DFT results

LaRhSiN(100) slab (P4/nmm), thickness t = 7.9 Å
functional: DFT (LDA)
density of states within about 0.2 eV of the Fermi level: 0.374 states/eV per atom

LaRu2Ge2(100) slab (I4/mmm), thickness t = 6.4 Å
functional: WC
remark: doubtful: it includes the strain energy of another functional's geometry
surface energy: 2.02 J/m²

AsP, silicon substitutional on arsenic in a sheet, on 1 of 24 sublattice sites
functional: DFT (r2SCAN)
work function: 5.13 eV

InGeI3 (Cmcm), neutral iodine vacancy (site 2 of 2), 30 atoms per supercell, pure elements as reference
functional: hybrid DFT (HSE06)
remark: doubtful: it includes the strain energy of another functional's geometry
defect formation energy: 2.51 eV

TaCu2Zn3(110) slab (P4/mmm), thickness t = 4.0 Å
functional: DFT (LDA)
remark: doubtful
density of states within about 0.2 eV of the Fermi level: 0.447 states/eV per atom

NiCuSn2 (P-3m1), lead substitutional on tin, on 1 of 18 sublattice sites
functional: DFT (r2SCAN)
substitution energy: 0.50 eV

YScIn2N4 (P4mm)
functional: MS0
calculated band gap: 1.03 eV

SrCrMn2F8(010) slab (Cmmm), thickness t = 11.1 Å
functional: DFT-PBEsol
remark: not the ground state
ionization potential: 3.81 eV

Pd5Se8 (I-4m2), neutral palladium vacancy (6-fold site), 26-site supercell
functional: LAK
density of states within about 0.4 eV of the Fermi level: 0.435 states/eV per atom

ScNbO4 (C2/m), Al substituting for Sc, 1 in 6
functional: hybrid DFT (HSE06)
calculated widest gap near the Fermi level: 4.944 eV
calculated gap between filled and empty levels: 4.944 eV
measured: undoped ScNbO4 (monoclinic wolframite-type, P2/c): band gap = 4.8 eV (powder, UV-vis diffuse reflectance)

Ge5S2Se2Te (R3m), neutral S vacancy (site 1 of 2), 40-atom cell
functional: DFT-PBEsol
calculated gap between filled and empty levels: 0.000 eV

YbPb (P4/mmm), neutral ytterbium vacancy, 32-site supercell
functional: DFT (r2SCAN)
mean outward shift of the defect site's first shell of neighbours: -0.066 Å
largest shift of a host atom: 0.208 Å

La6RuIr2Rh (R3), neutral Ir vacancy (next to 6 La and 1 Rh), 30-atom cell
functional: DFT-PBEsol
density of states within about 0.4 eV of the Fermi level: 0.641 states/eV per atom

YMoN3 (Cmcm)
functional: DFT (r2SCAN)
energy of formation: -1.11 eV per atom

BaCuSn (C2/m)
functional: r²SCAN+SOC
energy of formation: -0.47 eV per atom

YbNi2Si2 (I4/mmm), cobalt substitutional on nickel, on 1 of 10 sublattice sites
functional: DFT (r2SCAN)
lattice constant a: 3.904 Å
lattice constant c: 9.588 Å
mean distance from the doped site to its 4 nearest neighbours: 2.266 Å
change in volume per atom: -0.280 %

TaVCo (P4/nbm)
functional: hybrid DFT (HSE06)
density of states within about 0.4 eV of the Fermi level: 0.678 states/eV per atom

CsAcS2 (R-3m), As substituting for S, 1 in 14
functional: r²SCAN+D3(BJ)
net spin moment of the cell: 1 μB
largest spin moment on one atom: 0.626 μB

ordered Cs1.5Rb0.5HgSn (Pm)
functional: TASK
calculated widest gap near the Fermi level: 1.036 eV
calculated gap between filled and empty levels: 1.036 eV

Ru5Pt7 (Cm), neutral platinum vacancy (site 1 of 7), supercell size: 36 atoms, chemical potential limit: Pt-rich
functional: BEEF-vdW
remark: doubtful: it includes the strain energy of another functional's geometry
defect formation energy: 1.10 eV

Pb2CdSe3 (P-3m1), (10-10) surface, 7.3 Å film
functional: vdW-DF-C09
remark: doubtful: it includes the strain energy of another functional's geometry
surface energy: 0.63 J/m²

Pd4GeSi3 (Pm), Zn substituting for Si (site 3 of 3), 1 in 12
functional: PET-OMat-S (machine-learned potential)
substitution energy: -0.17 eV

In2MnTeO8 (Cmmm), cadmium substitutional on indium, on 1 of 4 sublattice sites
functional: r²SCAN+rVV10
calculated widest gap near the Fermi level: 0.773 eV
calculated gap between filled and empty levels: 0.000 eV

La2Ni3MnSi4 (P-4m2)
functional: PBEsol+DMFT
calculated band gap: 0.00 eV